When a (111)-oriented slab of Cu₂P (t ≈ 12 Å, outermost Cu atoms replaced with Au) is calculated with HISS+SOC, the electronic DOS in a window of about ±0.2 eV centered on the Fermi energy is 0.325 states/eV per atom.
In the lab, UFe3B2 (P6/mmm) shows a = 5.051, c = 2.997 Å (diffraction). When UFe₃B₂ (No. 191) is calculated with PBEsol, the unit cell dimension a is 5.045 angstrom and the c is 2.798 angstrom.
When Hf₃RhCo₂ (No. 123) is calculated with PBEsol, the net magnetic moment μ is 0.10 μB/atom.
We ran r2SCAN on MgCoB (No. 129) and found that its enthalpy of formation is -0.17 eV per atom.
When Cr₇Ge (No. 229) (distant pair) is calculated with r2SCAN (remark: doubtful: the reference from which the result counts may be unsound), the pair binding energy (negative = bound) is 4.380 eV.
We ran r2SCAN on La3Zn2Ga (Cmmm) and found that its electronic DOS in a window of about ±0.2 eV centered on the Fermi energy is 1.054 states/eV per atom.
We ran r2SCAN on Li substituting for Pd (Li_Pd) in Ca₂PtPd (No. 225) (1 of 8 replaced) and found that its electronic DOS in a window of about ±0.4 eV centered on the Fermi energy is 0.269 states/eV per atom.
We ran MS0 on MgBiO₃ (No. 148) and found that its directionally averaged hole effective mass (harmonic mean) is 1.577 m₀.
We ran r2SCAN on Si substituting for P (Si_P) in GaAlPAs (No. 156) (1 of 9 replaced) (remark: doubtful) and found that its net spin magnetization integrated over the cell is 0.234 μ_B and its maximum local spin moment is 0.019 μ_B.
When BaPbCl₄ (No. 123) is calculated with PBEsol, the directionally averaged hole effective mass (harmonic mean) is 1.415 m₀, the shear modulus (VRH average) is 12.28 GPa, the E_Hill is 33.29 GPa, the elastic stiffness constant C11 is 55.20 GPa and the elastic stiffness constant C12 is 34.35 GPa.
We ran mBEEF on Pb substituting for Na (Pb_Na) in K₂NaInBr₄ (No. 10) (1 of 4 replaced) and found that its net spin magnetization integrated over the cell is 0.998 μ_B and its maximum local spin moment is 0.323 μ_B.
We ran r2SCAN+SOC on a neutral Li interstitial in In4AlP4Sb (Imm2) (30-atom cell, from the pure elements) (remark: doubtful: it includes the strain energy of another functional's geometry) and found that its defect formation energy is 0.33 eV.
When VZn₈ (No. 139) is calculated with HSE06, the electronic DOS in a window of about ±0.4 eV centered on the Fermi energy is 0.283 states/eV per atom, the near-EF spin polarization is 5.32 % and the maximum local spin moment is 2.323 μ_B.
We ran PBEsol on Ga₃PAs₂(100) (No. 5) (thickness t = 11.8 Å) and found that its surface formation energy is 0.77 J/m².
We ran HSE06 on ordered Sr₀.₂Ca₀.₈O(010) (No. 12) (thickness t = 6.8 Å) and found that its surface formation energy is 1.42 J/m².
We ran PBEsol+DMFT on the (11-20) surface of BaCo2F6 (P-31m) (5.3 Å film) and found that its long-time d-shell moment in the paramagnet (maximum over sites) is 2.933 μ_B and its max. d-shell μ_inst is 2.945 μ_B.
When Sn2SSe3 (Cm) is calculated with rVV10, the calculated direct band gap is 0.410 eV.
When Nb₂Ru₆B (No. 225) is calculated with r2SCAN, the unit cell dimension a is 7.902 angstrom, the calculated density is 10.81 g/cc, the average nearest-neighbor distance is 2.220 angstrom and the shortest interatomic distance is 2.056 angstrom.
When a neutral Hf interstitial in HfVBr6 (P-31m) (24-atom cell) is calculated with r2SCAN+D3(BJ), the maximum host-atom displacement is 0.256 angstrom.
When KBrF₆ (No. 166) is calculated with r2SCAN+rVV10, the atomic volume is 14.5 Å³/atom.
When Ti4AuZnC2 (P-6m2) is calculated with HSE06, the electronic DOS in a window of about ±0.2 eV centered on the Fermi energy is 0.482 states/eV per atom.
We ran MACE-MPA-0+D3(BJ) (machine-learned potential) on Hf2PtS3Se3 (Cm) and found that its bulk elastic modulus is 34 GPa.
We ran HSE06 on Cd substituting for Ga (Cd_Ga) in Pt₅GaP (No. 123) (1 of 4 replaced) and found that its ΔE_sub is 0.75 eV.
We ran rev-vdW-DF2 on the (11-20) surface of PtCuAl (P-3m1) (8.5 Å film) and found that its E_vac − EF is 5.11 eV.
In the lab, GaSe (phase not stated) shows an ionisation energy of 5.4 eV. When an isolated sheet of delta-GaSe (No. 186) (2-layer slab) is calculated with HSE06@PBE, the ionization potential is 5.87 eV.
When TaW₃Mo₃N₇ (No. 8) is calculated with r2SCAN+D3(BJ)-ATM, the electronic DOS in a window of about ±0.4 eV centered on the Fermi energy is 0.473 states/eV per atom.
We ran r2SCAN+D3(BJ)-ATM on an isolated sheet of ZrSnS₄ and found that its CBM depth below vacuum is 5.29 eV.
We ran HSE06 on Se substituting for S (Se_S) in Sc₂BiS (No. 166) (1 of 7 replaced) and found that its electronic DOS in a window of about ±0.4 eV centered on the Fermi energy is 0.377 states/eV per atom.
When the (11-20) surface of TaFeGe (P63mc) (6.1 Å film) is calculated with r2SCAN, the net magnetic moment μ is 0.70 μB/atom.
We ran HSE06 on K3Rb5Pd4S4Se4 (P1) and found that its calculated energy band gap is 2.07 eV.
When Rh₂Co₅Ni (No. 160) is calculated with SevenNet-0 (machine-learned potential) (remark: without LO-TO splitting), the highest-frequency Γ mode without LO–TO splitting is 322 cm-1.
We ran r2SCAN on neutral Cr on the Pd site (Cr_Pd) in a sheet of CrPd₂O₆ (27-atom supercell, elemental reference states) (remark: doubtful) and found that its defect formation energy is -4.47 eV.